| compound | space group | system | expt. | functional | remark | result |
|---|---|---|---|---|---|---|
| Ga8P3As5 | Amm2 | - | - | r²SCAN | - | volume per atom 21.8 Å3/atom |
| antiperovskite La3AlN | Pm-3m | - | - | PBE | - | B0 67 GPa |
| WAl3 | I4/mmm | - | - | PBE | - | N(E) within ~0.2 eV of EF 0.663 states/eV per atom |
| FePd3Cu3Al | P-4m2 | (001) biaxial strain, ε = +1.6% | - | PBEsol | - | N(E) within ~0.2 eV of EF 0.656 states/eV per atom; spin polarization near the Fermi level -63.15 %; largest single-site spin moment (m_max) 3.104 μB; energy difference ΔE with respect to the unstrained lattice 3.994 meV/atom; mean in-plane stress (negative in compression) 2.906 GPa |
| rock-salt InN | Fm-3m | - | InN (P63mc): volume 15.39 Å³/atom (diffraction) | r²SCAN | - | volume per atom 12.6 Å3/atom |
| TiHfSe2Te2 | Pm | - | - | r²SCAN+rVV10 | - | volume per atom 26.5 Å3/atom |
| Zn3GeO4 | R3m | +1% biaxial (0001) strain at constant perpendicular cell length | - | rev-vdW-DF2 | - | average nearest-neighbor distance 2.002 Å; shortest O–neighbor distance in the first coordination shell 1.980 Å; maximum first-shell O–neighbour separation r_max 2.055 Å |
| MgZnO2 | Cm | Cm ordering, 50% unlike pairs | - | MACE-MPA-0 (machine-learned potential) | - | volume per atom 12.3 Å3/atom |
| Tl2ClI | Amm2 | - | - | LDA | - | calculated minimum direct band gap 1.480 eV |
| ZnCdSn2O6 | Cm | uniaxial strain ε = -2.25% along [001] | - | PBE0@PBE | - | calculated minimum direct band gap 3.216 eV |
| CoNiCu2 | P3m1 | -2.4% biaxial strain in the (0001) plane | - | PET-OMat-S (machine-learned potential) | - | energy difference ΔE with respect to the unstrained lattice 15.73 meV/atom; mean in-plane stress (negative in compression) -9.857 GPa |
| Ti3W3Al2C4 | P3m1 | - | - | PET-OMat-S (machine-learned potential) | without LO-TO splitting | maximum zone-center phonon frequency (no LO-TO splitting) 656 cm⁻¹ |
| RuWO5 | I4mm | under 3 GPa pressure | - | PBE | - | N(E) within ~0.2 eV of EF 0.556 states/eV per atom; spin polarization near the Fermi level -15.79 %; largest single-site spin moment (m_max) 0.574 μB |
| TiPdSi2 | Pmmm | - | - | revPBE | - | N(E) within ~0.2 eV of EF 0.471 states/eV per atom; average vF 4.544 10⁵ m/s |
| rhombohedral BaTiO3 | R3m | -3% uniaxial strain along [0001] | unstrained BaTiO3 (P4mm): band gap 3.3 eV | PBEsol | - | calculated bandgap 2.00 eV |
| Fe2ScIn3S8 | R-3m | - | - | SevenNet-l3i5 (machine-learned potential) | - | volume per atom 21.4 Å3/atom |
| Ti2CN | P4/mmm | uniaxial strain ε = +2% along [100] | - | PET-OMat-S (machine-learned potential) | - | volume per atom 10.0 Å3/atom |
| ZrMoN2 | P-3m1 | - | - | LDA | - | volume per atom 10.7 Å3/atom |
| CsRbCr2F10 | P21 | - | - | PBE+U | - | volume per atom 17.8 Å3/atom |
| Pb2ZnS2Se | I-4m2 | with the lattice vectors of Cd2ZnS2Se | - | MS2 | - | N(E) within ~0.2 eV of EF 0.144 states/eV per atom |
| Ge3Sn | P3m1 | - | - | PET-MAD-S 1.6 (machine-learned potential) | without LO-TO splitting | maximum zone-center phonon frequency (no LO-TO splitting) 270 cm⁻¹ |
| L12 LaSn3 | Pm-3m | - | volume 27.34 Å³/atom (diffraction) | PET-OMat-S (machine-learned potential) | - | volume per atom 27.9 Å3/atom |
| MnCoNi2 | Pmmm | uniaxial strain ε = -1.5% along [001] | - | PBE | - | total magnetic moment per atom 0.00 μ_B/atom |
| ScGaN2 | P-3m1 | - | - | PBEsol | - | unit cell dimension a 3.089 Å; unit-cell parameter c 14.99 Å; mass density 5.741 g/cm^3; average nearest-neighbor distance 2.169 Å |
| AsTaF8 | Cmmm | - | - | PBE+D3(BJ) | - | heat of formation -2.55 eV/atom |
| NaCl-type cadmium selenide | - | - | - | r²SCAN+D4 | doubtful | N(E) within ~0.2 eV of EF 0.062 states/eV per atom |
| gallium(III) phosphide (GaP) | P63mc | with the lattice vectors of GaAs | unstrained GaP (F-43m): Poisson's ratio 0.31 (single crystal), longitudinal speed of sound 6.3 km/s, transverse speed of sound 3.75 km/s; unstrained GaP (zincblende, F-43m): Debye temperature 456 K | PBEsol | - | elastic constant C33 125.8 GPa; elastic constant C44 39.06 GPa; νH 0.132; longitudinal sound velocity vl (polycrystalline) 5.394 km/s; polycrystalline transverse sound velocity 3.511 km/s; θD from elastic constants 405.1 K |
| B1 lead(II) telluride | - | - | band gap 0.31 eV (rock salt, 300 K) | GW (G0W0@PBE) | - | calculated bandgap 0.92 eV |
| SrTi2B2O7 | R32 | uniaxial strain ε = +3% along [11-20] | - | PET-OMat-S (machine-learned potential) | - | energy difference ΔE with respect to the unstrained lattice 2.409 meV/atom; uniaxial stress (+ tensile, − compressive) 1.698 GPa |
| TaNbAl6 | C2/m | C2/m ordering, 83% unlike pairs | - | PBE | doubtful: it includes the strain energy of another functional's geometry | energy relative to the C2/m ordering with 50% unlike pairs -0.174 meV/atom |
| h-magnesia | P63/mmc | under 16 GPa pressure | MgO (rocksalt, Fm-3m) at ambient pressure: highest zone-centre phonon 396.5 cm⁻¹ (single crystal, 295 K, infrared reflectance) | PBEsol | without LO-TO splitting | maximum zone-center phonon frequency (no LO-TO splitting) 612 cm⁻¹ |
| WSSe | P-3m1 | (0001) biaxial strain, ε = -2% | - | PET-MAD-S 1.6+D3(BJ) (machine-learned potential) | - | volume per atom 18.7 Å3/atom |